Q: What does HISS give for a tetragonal CaAuBi2(100) slab in P4/nmm (11.7 Å film)?
A: The theoretical electronic band gap is 0.00 eV.

Task: estimate the PBEsol result for Ni2CuAl in Pmmm.
Answer: theoretical electronic band gap 0.00 eV

Task: estimate the LDA result for a monoclinic Li3Tl2Br5(010) slab in C2/m (6.3 Å film).
Answer: theoretical electronic band gap 2.94 eV

Q: What does mBEEF give for a monoclinic TiTa2Nb2(110) slab in C2/m (4.3 Å film)?
A: The theoretical electronic band gap is 0.00 eV.

Task: estimate the HSE06 result for trigonal Ba3SrIr2O9 in P-3m1.
Answer: theoretical electronic band gap 0.00 eV

Task: estimate the HSE06 result for a Ni3Sn-type Ni3In(0001) slab (6.2 Å film).
Answer: theoretical electronic band gap 0.00 eV
Measurements on bulk Ni3In (P63/mmc) find a band gap of 0 eV (a metal, no gap).

Q: What does r²SCAN give for a 2D slab of monoclinic W2SeTe3 in P2/m (2 layers)?
A: The theoretical electronic band gap is 1.09 eV.

Q: What does HISS+SOC give for orthorhombic Rh2B in Pnnm?
A: The theoretical electronic band gap is 0.00 eV.